Simulation summary

FeWO₄ (iron tungstate) (P1̄); DFT-r2SCAN; electronic density of states near the Fermi level (within about 0.4 eV): 0.407 states/eV per atom; spin polarization near the Fermi level: -99.34 %; largest local spin magnetic moment μ_spin: 3.706 μB [experiment: FeWO4 (P2/c): ordered moment 4.75 μB (for Fe, at 30 K, by neutron diffraction, on a powder)]
Ta5VPd2 (P-4m2); DFT-r2SCAN; mean atomic volume: 17 Å³ per atom
CuPTe₃ (P4₂/mnm), (001)-plane biaxial strain: -1.5%; DFT-r2SCAN; theoretical bandgap: 0.0 eV
K2TeCl4Br2 (I4/mmm); DFT-PBEsol; electron effective mass: 0.46 m0
HfFeMg4 (F-43m); DFT-PBEsol (remark: not the ground state); magnetic moment per atom: 0.1 Bohr magnetons per atom
KLiMnCl6 (P312); MACE-MPA-0 (machine-learned potential); C44: 4.45 GPa; ν_H: 0.299; polycrystalline P-wave velocity: 2.986 km/s; polycrystalline transverse sound velocity: 1.599 km/s; Θ_D (elastic): 174.7 K
GaMo₆Ni (Pm3̄); DFT-PBEsol; mean atomic volume: 15 Å³ per atom
CoMoPt₂ (P4/mmm); AM05+SOC; electronic density of states near the Fermi level (within about 0.2 eV): 1.361 states/eV per atom; largest local spin magnetic moment μ_spin: 0.575 μB; maximum magnitude of the site-projected orbital moment: 0.023 μB